Computed values

Crystal & Symmetry & Case & Functional & Volume [A^3/atom] & lab value \\
\hline
Cr2TaMoC4 & Pmm2 & +1.5% uniaxial strain along [010] & DFT (PBEsol) & 9.5 & - \\
cubic BaBiNaO$_{6}$Ti & F$\bar{4}$3m & - & MACE-MPA-0 (machine-learned potential) & 13.9 & - \\
Nb$_{2}$S$_{5}$ & C2/m, no. 12 & - & DFT (PBEsol) & 23.0 & - \\
MgTiRh$_{4}$Zn$_{2}$ & P4/mmm, no. 123 & P4/mmm-type order, 33% pairs of dissimilar atoms & DFT (PBEsol) & 13.7 & - \\
MgZnSi & P6$_{3}$/mmc, no. 194 & - & DFT-LDA & 16.7 & - \\
B1 InSe & - & - & DFT-LDA & 23.9 & - \\
RbK2Cu3P2 & R-3m & +2.25% uniaxial strain along [11-20] & PET-OMat-S+D3(BJ) (machine-learned potential) & 22.8 & - \\
FePt$_{2}$Ni & P4/mmm, no. 123 & biaxially strained by +1.5% in the (001) plane & rMS-RPBEl & 13.5 & - \\
Li$_{3}$CrH$_{6}$ & C2/m, no. 12 & - & DFT (r2SCAN) & 8.2 & - \\
PdCuSn4 & P4/mmm & - & hybrid DFT (HSE06) & 22.5 & - \\
HfPd9Ga2 & P4/mmm & - & BEEF-vdW & 15.8 & - \\
Sr$_{3}$In$_{2}$O$_{5}$Te & P4/mmm, no. 123 & - & SevenNet-l3i5 (machine-learned potential) & 18.9 & - \\
LaYO$_{2}$Te & I4mm, no. 107 & - & DFT (PBEsol) & 20.1 & - \\
rhombohedral Lu$_{6}$UO$_{12}$ & - & - & DFT (PBEsol) & 13.2 & - \\
V$_{5}$Ge$_{3}$ & P6$_{3}$/mcm, no. 193 & - & PET-OMat-S (machine-learned potential) & 14.1 & volume 14.23 Å³/atom (diffraction) \\
LiCdBN2 & I-4m2 & - & DFT-LDA & 14.3 & - \\